Compound, Space group, Case, Method, Remark, Calculated electronic band gap [eV], measured
ZrAg2BaTe4, Cmm2, +0.5% uniaxial strain along [010], r2SCAN meta-GGA, -, 1.6, -
MgCa3LiB3N6, R-3m, +3.6% biaxial strain in the (0001) plane, HSE06 hybrid DFT, -, 3.1, -
Ga5AlAsSb5, Cm, -, LAK, doubtful: the gap is so narrow that the bands may be crossed or inverted, 0.1, -
Ti2PbSrO6, Imm2, "+3% uniaxial strain along [001], other dimensions held", PBE+U, -, 2.8, Pb0.5Sr0.5TiO3 (alloy): optical gap 3.55 eV (film)
WC-type NbN, P-6m2, "+1% biaxial strain in the (0001) plane, other dimensions held", r2SCAN meta-GGA, -, 0.0, "unstrained NbN (Fm-3m): band gap 0 eV (a metal, no gap)"
Sc2Ga2SbN5, I-4m2, -, HSEsol, -, 0.7, -
TiCrCN, P4/mmm, "-3% uniaxial strain along [100], other dimensions held", PW91, not the ground state, 0.0, -
ordered Sr0.25Ca0.75F2, Pm-3m, +3% uniaxial strain along [111], GW (G0W0 from PBE), -, 10.4, -
rocksalt LiCl, -, "+3% biaxial strain in the (111) plane, other dimensions held", GW (G0W0 from LDA), -, 8.8, "unstrained LiCl (NaCl structure, Fm-3m): band gap 9.4 eV"
ordered SnSSe0.25Te0.75, R3m, -, DFT (PBEsol), -, 0.0, -
La2MgO4, I4/mmm, -0.8% biaxial strain in the (001) plane, r2SCAN meta-GGA, -, 2.8, -
cubic PbCsBr3, Pm-3m, -, GW (G0W0 from LDA), -, 2.5, -
Al3PAsSb, Cm, -, HSEsol, -, 1.5, -
Ni3Pd2Co, Amm2, -3.6% biaxial strain in the (001) plane, r2SCAN meta-GGA, -, 0.0, -
ordered Mg0.75Cd0.125Zn0.125O, Cmmm, -, revPBE+D3, -, 1.9, -
Zr2GeSiO8, I-4, -, DFT (PBE), -, 3.9, -